Calculations on La6IrO12 [R-3] (+0.8% uniaxial strain along [0001]) with HSE06 yield a cell length a of 10.26 Å, a cell length c of 9.982 Å, a ρ of 6.671 g/cm^3, an average nearest-neighbor distance ⟨d_NN⟩ of 2.185 Å, a minimum distance from La to its nearest neighbors of 2.325 Å and a first-shell La bond distance (max.) of 2.753 Å. Calculations on In2SnBi2 [C2/m, monoclinic] with PBEsol yield a cell length a of 9.440 Å, a lattice parameter b of 5.537 Å, a cell length c of 11.43 Å, a ρ of 9.005 g/cm^3, an average nearest-neighbor distance ⟨d_NN⟩ of 3.152 Å and a β (conventional cell) of 108.8 deg. Calculations on ZrS2 (zirconium disulfide) [R-3m, rhombohedral] (pressure: 1 GPa) with r2SCAN+D3(BJ) yield a cell length a of 3.659 Å, a cell length c of 17.51 Å, a ρ of 3.812 g/cm^3, an average nearest-neighbor distance ⟨d_NN⟩ of 2.557 Å, a minimum distance from S to its nearest neighbors of 2.557 Å and a first-shell S bond distance (max.) of 2.557 Å. Experiment gives ZrS2 (hexagonal, P-3m1) at ambient pressure a density of 3.82 g/cm³ (298 K). With r2SCAN, we obtain for Al5P2As2Bi [R3m, rhombohedral] ((0001) in-plane biaxial strain of -0.5%) a cell length a of 4.021 Å, a cell length c of 49.95 Å, a ρ of 3.957 g/cm^3, an average nearest-neighbor distance ⟨d_NN⟩ of 2.434 Å, a minimum distance from Al to its nearest neighbors of 2.365 Å and a first-shell Al bond distance (max.) of 2.716 Å. Calculations on CsBeBr3 [C2/m, monoclinic] with r2SCAN (remark: doubtful: two programs disagree under PBEsol) yield a cell length a of 11.89 Å and a β (conventional cell) of 91.65 deg. Calculations on ordered Mg0.4Hg0.2Zn0.4Se [I-4m2, tetragonal] (pressure: 2 GPa) with r2SCAN yield a cell length a of 4.096 Å, a cell length c of 29.29 Å, a ρ of 5.235 g/cm^3, an average nearest-neighbor distance ⟨d_NN⟩ of 2.491 Å, a minimum distance from Hg to its nearest neighbors of 2.632 Å and a first-shell Hg bond distance (max.) of 2.632 Å. Calculations on HfIn2Pt2 [C2/m] with PBEsol yield a cell length a of 7.881 Å, a lattice parameter b of 4.551 Å, a cell length c of 5.531 Å, a ρ of 13.36 g/cm^3, an average nearest-neighbor distance ⟨d_NN⟩ of 2.734 Å and an average distance from Hf to its 4 nearest neighbors of 2.758 Å. With HSE06+D3, we obtain for InSe (indium monoselenide) [C2/m, monoclinic] ((100) in-plane biaxial strain of -0.75%) a cell length a of 11.56 Å, a lattice parameter b of 4.043 Å, a cell length c of 5.072 Å, a ρ of 5.773 g/cm^3, an average nearest-neighbor distance ⟨d_NN⟩ of 2.660 Å and a minimum distance from In to its nearest neighbors of 2.660 Å. In the lab, unstrained InSe (phase not stated) shows a density of 5.55 g/cm³. Calculations on Na2Ti2O5 (sodium dititanate) [C2/m, monoclinic] with r2SCAN yield a cell length a of 11.72 Å, a lattice parameter b of 3.654 Å, a cell length c of 5.737 Å, a ρ of 3.034 g/cm^3, an average nearest-neighbor distance ⟨d_NN⟩ of 1.913 Å and a β (conventional cell) of 99.07 deg. When Na2Ti2O5 (orthorhombic) is measured, the density is 3.42 g/cm³. Calculations on ε-titanium monoxide with r2SCAN yield a cell length a of 4.981 Å, a cell length c of 2.865 Å, a ρ of 5.169 g/cm^3 and an average nearest-neighbor distance ⟨d_NN⟩ of 2.008 Å. As measured, it has a = 4.994, c = 2.877 Å (single crystal, X-ray diffraction). As measured, TiO (cubic, Fm-3m) has a density of 4.93 g/cm³. With r2SCAN, we obtain for beta-BaHfP2O8 a cell length a of 5.263 Å, a cell length c of 7.516 Å, a ρ of 4.658 g/cm^3, an average nearest-neighbor distance ⟨d_NN⟩ of 1.689 Å, a minimum distance from P to its nearest neighbors of 1.504 Å and a first-shell P bond distance (max.) of 1.543 Å. With r2SCAN, we obtain for PdAuAgCu [P4mm, tetragonal] a cell length a of 2.899 Å, a cell length c of 7.265 Å, a ρ of 12.91 g/cm^3 and an average nearest-neighbor distance ⟨d_NN⟩ of 2.659 Å. Calculations on GaAlNP [R3m, rhombohedral] (pressure: 4 GPa) with r2SCAN yield a cell length a of 3.475 Å, a cell length c of 17.22 Å, a ρ of 3.919 g/cm^3, an average nearest-neighbor distance ⟨d_NN⟩ of 2.015 Å, a minimum distance from N to its nearest neighbors of 1.865 Å and a first-shell N bond distance (max.) of 2.089 Å. Calculations on cubic Laves phase SrPd2 with r2SCAN yield a cell length a of 7.857 Å, a ρ of 8.229 g/cm^3 and an average nearest-neighbor distance ⟨d_NN⟩ of 2.938 Å. When it is measured, a = 7.8 Å (Cu2Mg type (C15), X-ray diffraction) and the density is 8.474 g/cm³ (Cu2Mg type (C15)). With r2SCAN, we obtain for CaZn2P2 [P-3m1, trigonal] (+3% uniaxial deformation along [11-20]) a cell length a of 4.026 Å, a cell length c of 6.772 Å, a ρ of 3.997 g/cm^3, an average nearest-neighbor distance ⟨d_NN⟩ of 2.521 Å, a minimum distance from Zn to its nearest neighbors of 2.422 Å and a first-shell Zn bond distance (max.) of 2.508 Å. When unstrained CaZn2P2 (trigonal P-3m1 Zintl phase) is measured, a = 4.038, c = 6.836 Å (powder X-ray diffraction refinement). With PBEsol, we obtain for wurtzite CdSe [P63mc] (-0.5% biaxial strain in the (0001) plane) a cell length a of 4.274 Å, a cell length c of 7.044 Å, a ρ of 5.703 g/cm^3, an average nearest-neighbor distance ⟨d_NN⟩ of 2.624 Å, a minimum distance from Cd to its nearest neighbors of 2.624 Å and a first-shell Cd bond distance (max.) of 2.631 Å. Experimentally, unstrained CdSe (cadmoselite, wurtzite type, P63mc) has a density of 5.66 g/cm³ (X-ray density). Experimentally, unstrained CdSe (hexagonal, P63mc) has a = 4.298 Å. Calculations on ScAuAg2 [P4mm] with r2SCAN yield a cell length a of 3.450 Å, a cell length c of 6.180 Å, a ρ of 10.33 g/cm^3 and an average nearest-neighbor distance ⟨d_NN⟩ of 2.834 Å. Calculations on PbTi2SnO6 [Amm2, orthorhombic] ((001) in-plane biaxial strain of +3.6%) with r2SCAN yield a cell length a of 3.956 Å, a lattice parameter b of 7.881 Å, a ρ of 6.521 g/cm^3, an average nearest-neighbor distance ⟨d_NN⟩ of 1.983 Å, a minimum distance from O to its nearest neighbors of 1.731 Å and a first-shell O bond distance (max.) of 2.053 Å. Calculations on ordered Ca3In0.5Ga0.5O [Fm-3m, cubic] (pressure: 1 GPa) with r2SCAN yield a cell length a of 9.575 Å, a ρ of 3.458 g/cm^3, an average nearest-neighbor distance ⟨d_NN⟩ of 2.592 Å, a minimum distance from Ca to its nearest neighbors of 2.394 Å, a first-shell Ca bond distance (max.) of 2.394 Å and a ΔV/V of -1.732 %. Calculations on SnZnTe2 [R3m, rhombohedral] (pressure: 1 GPa) with r2SCAN+rVV10 yield a cell length a of 4.219 Å, a cell length c of 24.51 Å, a ρ of 5.794 g/cm^3, an average nearest-neighbor distance ⟨d_NN⟩ of 2.679 Å and a ⟨d_NN⟩ (Te site, 3-fold coordination) of 2.735 Å. With r2SCAN, we obtain for YTeH [P-6m2, hexagonal] a cell length a of 4.007 Å, a cell length c of 4.231 Å, a ρ of 6.139 g/cm^3, an average nearest-neighbor distance ⟨d_NN⟩ of 2.587 Å, a minimum distance from Y to its nearest neighbors of 2.314 Å and a first-shell Y bond distance (max.) of 2.314 Å. In the lab, it shows a = 4.01 Å. Calculations on ZrTiGe [P-62m, hexagonal] with r2SCAN yield a cell length a of 7.094 Å, a cell length c of 3.742 Å, a ρ of 6.467 g/cm^3, an average nearest-neighbor distance ⟨d_NN⟩ of 2.697 Å and a minimum distance from Ti to any other atom of 2.570 Å. Calculations on NaCd2InSe2S2 [Fmm2, orthorhombic] with r2SCAN yield a cell length a of 8.673 Å, a lattice parameter b of 8.857 Å, a cell length c of 11.54 Å, a ρ of 4.381 g/cm^3 and an average nearest-neighbor distance ⟨d_NN⟩ of 2.557 Å. Calculations on RuCo2Ni2 [R-3m] with r2SCAN yield a cell length a of 2.536 Å, a cell length c of 30.68 Å, a ρ of 9.806 g/cm^3, an average nearest-neighbor distance ⟨d_NN⟩ of 2.481 Å, a minimum distance from Ru to its nearest neighbors of 2.536 Å and a first-shell Ru bond distance (max.) of 2.579 Å.